First-principles data

Formula & Symmetry & System & measured & Theory & Result \\
\hline
kesterite copper zinc germanium sulfide & - & temperature: 300, bands: hse06, carriers: electrons, doping: 19 & - & perturbation theory (r²SCAN) & electronic permittivity, as AMSET was given it 8.2 \\
Nd2Er3Te6 & C2/m & - & - & linear response in r²SCAN & electron-phonon coupling λ 0.41 \\
barium iridium carbide Ba$_{4}$Ir$_{3}$C$_{5}$ & No. 12 & - & - & r²SCAN & net magnetic moment 0.00 μB/atom \\
silver aluminum telluride & No. 122 & - & volume 29.31 Å³/atom (diffraction) & first-order quasi-harmonic phonons in HSE06 (with r²SCAN's k-mesh correction) & volume at 300 K with vibrations by HSE06 31.08 Å³ per atom; share of the positive part of the expansion at 300 K that modes with a negative Grüneisen parameter cancel, by HSE06 15 % \\
Al$_{4}$Ca$_{2}$O$_{18}$Si$_{5}$ & No. 66 & - & - & r²SCAN & free path beyond which half of the heat is carried at 300 K by the Boltzmann equation in r2SCAN 67.7 nm; share of the heat-carrying phonons' scattering that is by four-phonon collisions at 300 K by the Boltzmann equation in r2SCAN 11.3 % \\
NbO$_{5}$Sb & No. 9 & - & - & r²SCAN, of the electrons alone, at long wavelengths & birefringence 0.100; refractive index 2.025 \\
copper beryllium gallium sulfide CuBe$_{2}$GaS$_{4}$ & No. 82 & - & - & r²SCAN & formation energy -0.95 eV/atom \\
Mg-Pd-Sn compound MgPd$_{3}$Sn & No. 63 & (001) face & - & r²SCAN & surface energy 1.09 J/m2 \\